Computed values

crystal & space group & system & theory & remark & result & experimental value \\
\hline
6R-TaS₂ & R3m & ultrathin sheet, 4 layers & PBE+D3(BJ) & - & calculated band gap 0.00 eV & - \\
tetragonal Ge₂SiN₄ & I4̄2d & aluminum dopant on a germanium site, 1 in 8 & MS2 & - & calculated largest spacing between adjacent energy levels near the Fermi level 2.519 eV; calculated HOMO-LUMO energy gap ΔEHL 0.000 eV & - \\
Hf2MoWO10 & Cm & - & PBEsol & - & average nearest-neighbor distance around W (CN = 6) 1.923 angstrom; average nearest-neighbor distance around Mo (CN = 6) 1.916 angstrom & - \\
monoclinic In₄P₂AsSb & Pm & - & PET-OMat-S+D3(BJ) (machine-learned potential) & - & cell volume per atom 28.6 Å³ per atom & - \\
3R-MoS₂ & R3m & ultrathin sheet, 2 layers & LAK & doubtful & E_vac − E_CBM 4.46 eV & MoS2 (P63/mmc): electron affinity 4 eV \\
orthorhombic CuRhF₈ (100) & Imm2 & 9.3 Å film & LDA & - & workfunction 8.93 eV & - \\
Ba2InBi & Amm2 & (010) surface, 8.0 Å film & PBE & - & surface energy γ 0.55 J/m² & - \\
CaF2-type CoSi₂ (111) & - & 18.4 Å film & r²SCAN+rVV10 & doubtful: it includes the strain energy of another functional's geometry & surface energy γ 1.95 J/m² & - \\
trigonal GeSi₃C₃Sn & P3m1 & neutral antisite tin on the germanium sublattice, 32-atom cell & optB86b-vdW & - & D(E) averaged from about 0.4 eV below to about 0.4 eV above EF 0.142 states/eV per atom & - \\
monoclinic ZrHfCN (010) & P2₁/m & 8.1 Å film & PBE & - & D(E) averaged from about 0.2 eV below to about 0.2 eV above EF 0.254 states/eV per atom & - \\
hexagonal Na3Sb & P63/mmc & (0001) surface, 18.9 Å film & LDA & doubtful: it includes the strain energy of another functional's geometry & surface energy γ 0.32 J/m² & - \\
monoclinic Al₃ScO₆ & Cm & - & PBEsol & - & cell volume per atom 9.6 Å³ per atom & - \\
sillimanite (Al₂SiO₅) & Pnma & cadmium dopant on an aluminum site (4-fold site), 1 in 8 & PBEsol & doubtful & substitutional energy 8.02 eV & - \\
monoclinic GeSi₂N₄ & Pm & sulfur dopant on a nitrogen site (site 4 of 8), 6.25% S & PBEsol & - & unit-cell edge length a 7.892 angstrom; b-axis lattice constant 3.007 angstrom; lattice parameter c 7.836 angstrom; average nearest-neighbor distance at the 3-coordinate dopant site 2.155 angstrom; relative change in volume per atom 4.987 % & - \\
monoclinic Sn₂SSe & P2₁/m & ultrathin sheet, 2 layers & LDA & - & cleavage energy 0.44 J/m² & - \\
orthorhombic CsB₃C₅ & Amm2 & - & LDA & doubtful & D(E) averaged from about 0.4 eV below to about 0.4 eV above EF 0.179 states/eV per atom & - \\
NiCuAl2 & P4/mmm & Pt substituting for Ni, 25% Pt & PBEsol & - & D(E) averaged from about 0.4 eV below to about 0.4 eV above EF 0.254 states/eV per atom & - \\
CuPt-ordered GaInSb₂ (112̄0) & - & 6.7 Å film & PBEsol & - & E_vac − E_VBM 4.62 eV & - \\
rhombohedral Y₂TeO₆ (101̄1) & R3̄ & 19.5 Å film & HSE06@PBE & - & E_vac − E_VBM 7.33 eV & - \\
trigonal VSe₂ & P3̄m1 & antimony dopant on a selenium site, under +1.5% of biaxial strain in the (0001) plane, 1 in 16 & PBE+D3(BJ) & doubtful & total spin moment per cell 0.163 Bohr magnetons & - \\
rhombohedral AlGa₃P₃As (112̄0) & R3m & 7.8 Å film & SCAN & - & E_vac − E_CBM 4.18 eV & - \\
monoclinic Zn₅Mg₃O₈ & Cm & gallium dopant on a zinc site (site 2 of 4), 1 in 10 & PBE+D3(BJ) & doubtful: it includes the strain energy of another functional's geometry & substitutional energy -0.02 eV & - \\
rhombohedral Hf₂CN (112̄0) & R3̄m & 8.1 Å film & r2SCAN & - & surface energy γ 3.42 J/m² & - \\
monoclinic HgCd₃Se₃S & Pm & - & PW91 & doubtful: the gap is so narrow that the bands may be crossed or inverted & calculated band gap 0.12 eV & - \\
KCrS2 & R-3m & (11-20) surface, 3.6 Å film & LDA & doubtful: it includes the strain energy of another functional's geometry & surface energy γ 0.55 J/m² & - \\
ε-FeSi-type NiSi & - & - & PBEsol & - & ΔEf -0.49 eV per atom & NiSi (Pnma): formation enthalpy -85.3 kJ/mol (298 K) \\
Ni2GeSi & Pmc21 & (010) surface, 5.6 Å film & PBEsol & - & workfunction 4.49 eV & - \\
Ge2Sb2Te5 & Cm & - & PBEsol & - & shortest interatomic distance 2.740 angstrom & - \\
monoclinic Ga₂Al₄In₂As₅N₃ & Pm & - & PET-MAD-S 1.6 (machine-learned potential) & - & compression modulus 90 GPa & - \\
rhombohedral CdCl₂ & R3̄m & - & HSE06@PBE & - & calculated minimum direct band gap 5.012 eV & band gap 6.4 eV (single crystal, near-normal-incidence reflectance) \\
orthorhombic TiHfSi₄ (010) & Amm2 & 5.4 Å film & PET-OMAD-S (machine-learned potential) & - & surface energy γ 2.11 J/m² & - \\
monoclinic BiSb₃Te₆ & Cm & ultrathin sheet, 1 layer & SevenNet-0+D3(BJ) (machine-learned potential) & - & cleavage energy 0.43 J/m² & - \\